With r²SCAN+rVV10, we obtain for LiSnBr3 in R3c a volume of 28.7 Å³/atom. Measurements on Cd (P63/mmc) find a volume of 21.59 Å³/atom (diffraction). Calculations on hcp Cd in P63/mmc (no spin) with r2SCAN yield a volume of 21.9 Å³/atom. Calculations on Sc3Ir4Zn in P4/mmm with r2SCAN yield a volume of 15.8 Å³/atom. Calculations on MnIn31P32 in P-43m with r2SCAN yield a volume of 25.6 Å³/atom. Calculations on Pd3Ge2 in Cmcm with r2SCAN yield a volume of 15.8 Å³/atom. Calculations on SrZn4Ge3 in P4/mmm with r2SCAN yield a volume of 19.2 Å³/atom. With r²SCAN+U, we obtain for Ba24CoV7O40 in Imm2 a volume of 17.5 Å³/atom. Calculations on Al2CS in R-3m with r2SCAN yield a volume of 15.9 Å³/atom. With r²SCANh, we obtain for Hf2ZrN4 in Cmcm a volume of 11.9 Å³/atom. With HSE06+D3, we obtain for SrGeSe2 in Pmc21 a volume of 24.5 Å³/atom. With PBEsol, we obtain for Ta3Al2C in P4132 a volume of 14.5 Å³/atom. Calculations on La17YBi6O36 in P1 with r²SCANh yield a volume of 17.9 Å³/atom.